When a neutral Ga monovacancy (VGa) (next to 1 Ga and 3 Se) in hexagonal Ga2TeSe in P-6m2, hexagonal (relative to the pure elements, supercell of 32 atoms) is calculated with SevenNet-0+D3(BJ) (machine-learned potential), the formation energy is 1.82 eV.

When a (11-20)-oriented trigonal Pb3SSeTe surface in P3m1, trigonal (slab thickness = 6.5 Å) is calculated with HSE06@PBE, the calculated band gap is 0.90 eV.

When a neutral Ge vacancy (next to 1 Ge and 3 Si) in Sn2SiGe3 in P3m1 (24-atom cell, from the pure elements) is calculated with r2SCAN (remark: doubtful: it includes the strain energy of another functional's geometry), the formation energy is 1.78 eV.

When a (110)-oriented chalcopyrite CuInTe2 surface (slab thickness = 8.7 Å) is calculated with PBE, the calculated band gap is 0.82 eV. Measurements on bulk CuInTe2 (I-42d) find a band gap of 0.95 eV.

When a (11-20)-oriented rhombohedral AgBiS2 surface in R-3m, rhombohedral (slab thickness = 8.1 Å) is calculated with LDA, the ionization potential is 4.80 eV.

When a (0001)-oriented α-Ga2O3 surface (slab thickness = 9.1 Å) is calculated with PBE, the ionization potential is 6.83 eV.

When the (100) surface of CdSb2 in Pna21 (17.0 Å film) is calculated with PBE, the electron affinity is 3.63 eV.

We ran r²SCAN+D3(BJ)-ATM on a neutral Y monovacancy (VY) in beta-Y2Si2O7 in C2/m, monoclinic (relative to the pure elements, supercell of 33 atoms) and found that its formation energy is 16.22 eV.